Simulation summary

When a (001)-oriented surface of orthorhombic AuCu2Sn in Cmcm, No. 63 (6.6 Å film) is calculated with GGA-PBEsol, the E_vac − E_F is 4.65 eV.
When tetragonal SiC3 in P-4m2, No. 115 is calculated with GGA-PBEsol, the VRH shear modulus G is 264.0 GPa, the VRH Young's modulus is 607.2 GPa, the Poisson's ratio (Hill) is 0.150, the aggregate compressional wave velocity V_P is 13.84 km/s, the transverse elastic wave velocity in the polycrystal is 8.878 km/s and the elastic-constant Debye temperature T_D is 1455 K.
We ran SCAN on a (110)-oriented surface of tetragonal ordered Hf0.5Ti0.5O2 in I41md, No. 109 (9.4 Å film) and found that its E_vac − E_VBM is 8.00 eV.
We ran GGA-PBEsol on trigonal dicalcium nitride hydride in P-3m1, No. 164 and found that its cell length a is 3.461 Å and its lattice parameter c is 6.073 Å.
When a slab cut parallel to the (111) plane of copper (about 8 Å thick, with Fe for the outermost Cu) is calculated with GGA-PBEsol, the average nearest-neighbour interatomic distance is 2.522 Å, the thickness d from the bottommost to the topmost atom is 6.268 Å and the nearest-neighbour distance from a substitution site to the rest of the slab is 2.547 Å.
When a (11-20)-oriented surface of rhombohedral GeSiCSn in R3m, No. 160 (3.8 Å film) is calculated with GGA-PBEsol, the EA is 4.03 eV.
As measured, SnO (P4/nmm) has an optical gap of 4.2 eV (nanostructure, 1 layer, electron energy-loss onset). We ran HSEsol on a two-dimensional (2D) nanosheet of orthorhombic tin(II) oxide in Pmn21, No. 31 (4 layers) and found that its calculated E_g is 2.42 eV.
We ran GGA-PBEsol on Cl at the S position (Cl_{S}) in a sheet of TiSSe (1 in 12) and found that its cell length a is 3.412 Å, its thickness d from the bottommost to the topmost atom is 3.029 Å, its average distance from the dopant site to its 3 nearest neighbors is 2.527 Å and its relative change in area per atom is -0.136 %.
We ran GGA-PBEsol on the (010) surface of KHS in P21/m (12.2 Å film) and found that its height difference between the highest and lowest nuclei in the film is 10.81 Å and its shortest interatomic contact is 1.361 Å.
We ran PBE+D3 on a two-dimensional (2D) nanosheet of monoclinic Bi4Sb2Te9 in C2/m, No. 12 (1 layer) (remark: doubtful: it includes the strain energy of another functional's geometry) and found that its formation energy is -0.12 eV/atom.
We ran GGA-PBEsol on a (111)-oriented surface of L12 TiPt3 (13.5 Å film) and found that its surface energy γ is 1.99 J m⁻².
When hexagonal TaMo3S6Te2 in P-6m2, No. 187 is calculated with LDA, the DOS within ~0.4 eV of E_F is 0.228 states/eV per atom.
When a neutral Te vacancy in PbSnSTe in R3m (28-atom cell) is calculated with PBE+rVV10L (remark: doubtful), the total magnetization of the cell is 0.009 μ_B.
We ran GGA-PBEsol on MgZn2-type ZrRe2 (remark: doubtful: the average over energy may be far from the value at the Fermi level itself, and can even change the other way) and found that its DOS within ~0.4 eV of E_F is 0.927 states/eV per atom.
In experiments on CdS (P63mc), a = 4.136, c = 6.714 Å (hexagonal, 300 K). We ran GGA-PBE on wurtzite cadmium monosulfide and found that its cell length a is 4.189 Å and its lattice parameter c is 6.817 Å.
We ran revPBE on a (110)-oriented surface of rock-salt lead monoselenide (10.8 Å film) and found that its E_vac − E_VBM is 4.00 eV.
When a neutral N vacancy (V_{N}) (site 3 of 4) in trigonal ordered In0.75Ga0.25N in P3m1, No. 156 (32-atom cell) is calculated with GGA-PBEsol (remark: doubtful), the total magnetization of the cell is 0.117 μ_B and the max. atomic spin moment m_s is 0.013 μ_B.
When monoclinic ordered In0.5Ga0.5AlPN in Pm, No. 6 is calculated with GGA-PBEsol (remark: doubtful: it includes the strain energy of another functional's geometry), the formation energy is -0.39 eV/atom.
When triclinic SnGe3Si8 in P1, No. 1 is calculated with GFN1-xTB (tight binding), the volume per atom is 23.2 Å^3/atom.
We ran r²SCAN on a (101)-oriented surface of tetragonal LuBa2Cu3O6 in P4/mmm, No. 123 (10.9 Å film) and found that its average nearest-neighbour interatomic distance is 2.027 Å, its height difference between the highest and lowest nuclei in the film is 9.591 Å and its shortest interatomic contact is 1.779 Å.
When vanadium at the Mo position in cubic MoCoSi in F-43m, No. 216 (1 in 8) is calculated with GGA-PBEsol, the substitution energy E_sub is -1.11 eV.
When the (100) surface of α-cristobalite-like CO2 in P41212 (8.1 Å film) is calculated with GGA-PBEsol, the surface energy γ is 0.14 J m⁻².
We ran HSE06@PBE on a (001)-oriented surface of tetragonal ordered Sn0.5Ge0.5O2 in I41/a, No. 88 (10.7 Å film) and found that its E_vac − E_VBM is 9.17 eV.
When the (001) surface of rock-salt TiC in Fm-3m (10.8 Å film) is calculated with LDA, the DOS within ~0.2 eV of E_F is 0.159 states/eV per atom.